{"formula": "MgZrIrIn", "sg": "F-43m", "case": "(110) surface, 4.6 Å film", "xc": "HSE12s", "calculated bandgap [eV]": 0.0}
{"formula": "Np2Pt2In", "sg": "P4/mbm", "xc": "DFT-LDA", "calculated bandgap [eV]": 0.0}
{"formula": "GaRhSr(100)", "sg": "P4/nmm, no. 129", "case": "d_slab = 4.4 Å", "xc": "optB88-vdW", "calculated bandgap [eV]": 0.0}
{"formula": "Ca₂SiO₄ (calcium orthosilicate)", "sg": "C2/c, no. 15", "xc": "HISS", "calculated bandgap [eV]": 7.1}
{"formula": "NiRb₃O₂", "case": "(100) surface slab, ~9 Å thick, outermost Rb replaced by K", "xc": "optB88-vdW", "calculated bandgap [eV]": 0.0}
{"formula": "YGeS(100)", "sg": "I4/mmm, no. 139", "case": "d_slab = 5.6 Å", "xc": "HISS", "calculated bandgap [eV]": 0.0}
{"formula": "NaPSe₃(100)", "sg": "P1̄, no. 2", "case": "d_slab = 17.6 Å", "xc": "hybrid DFT (HSE06)", "calculated bandgap [eV]": 2.3}
{"formula": "ThPt2", "sg": "I4/mmm", "case": "(001) surface, 21.5 Å film", "measured": "bulk ThPt2 (I4/mmm): band gap 0 eV (metallic, no gap)", "xc": "DFT-LDA", "calculated bandgap [eV]": 0.0}
{"formula": "Ag2CdBr4", "sg": "Fmm2", "xc": "M06", "calculated bandgap [eV]": 3.4}
{"formula": "AlFeMnTi", "sg": "F4̄3m, no. 216", "xc": "DFT (r2SCAN)", "remark": "doubtful", "calculated bandgap [eV]": 0.0}
{"formula": "ZrTiSe4", "sg": "P2/m", "xc": "HSE06+D3(BJ)", "calculated bandgap [eV]": 0.4}
{"formula": "Co₅V₂Ta(100)", "sg": "I4/mmm, no. 139", "case": "d_slab = 9.0 Å", "xc": "DFT (r2SCAN)", "calculated bandgap [eV]": 0.0}